GeSbTe₄Y, neutral antisite antimony on the yttrium sublattice in a sheet, periodic cell with 28 atoms
functional: rVV10
remark: doubtful
work function Φ: 4.13 eV

PbHgSeTe [P63mc], sheet, 1 layer
functional: LAK
calculated band gap: 0.63 eV

SSeSn [P3m1]
functional: hybrid DFT (HSE06)
calculated largest energy gap near the Fermi level: 1.000 eV
calculated HOMO-LUMO gap: 1.000 eV
measured: SSeSn (alloy, P-3m1): band gap 1.59 eV (nanostructure, diffuse reflectance)

Ge₂Si [Pmn2₁]
functional: PET-OMAD-S+D3(BJ) (machine-learned potential)
cell volume per atom: 21.1 A^3/atom

titanium trichloride, 2D slab
functional: DFT-PBE
work function Φ: 5.17 eV

C₂HfTa [R3̄m], neutral hydrogen interstitial defect, 28-atom cell, μi = μi(pure element)
functional: AM05
remark: doubtful: it includes the strain energy of another functional's geometry
E_form: 1.47 eV

ordered Hf₀.₅Ti₀.₅O₂(0 0 1) [P2/c], 10.1 Å thick
functional: DFT (r2SCAN)
calculated direct band gap: 2.642 eV

tetragonal rutile tin dioxide, neutral vacant tin site, 24-atom host supercell, Sn-rich regime
functional: SevenNet-l3i5 (machine-learned potential)
E_form: 11.76 eV

rhenium ditelluride(0 0 1) [Pa3̄], 9.8 Å thick
functional: DFT-PBE
near-Fermi-level density of states (DOS, window half-width ≈ 0.2 eV): 0.560 states/eV per atom

nickel diarsenide(3 1 1) [Fm3̄m], 8.8 Å thick
functional: DFT (LDA)
work function Φ: 4.73 eV

Al₃NbTi₂ [P3̄m1]
functional: DFT-PBEsol
lowest Γ-point phonon frequency excluding acoustic modes (imaginary reported as negative): 93.78 cm-1

AuGeSc(1 1 0) [F4̄3m], 6.7 Å thick
functional: optB88-vdW
remark: doubtful: it includes the strain energy of another functional's geometry
surface energy σ: 1.61 J m-2

L11 NiCu [R-3m]
functional: optB88-vdW
remark: doubtful
near-Fermi-level density of states (DOS, window half-width ≈ 0.2 eV): 0.832 states/eV per atom

C54 titanium disilicide(0 0 1), 4.3 Å thick
functional: DFT-PBEsol
surface energy σ: 2.07 J m-2

TiTaSi2 [R-3m]
functional: DFT-PBE
heat of formation: -0.27 eV atom⁻¹

AlAs₄Ga₅Sb₂ [P1]
functional: DFT-PBE
bulk modulus B: 55 GPa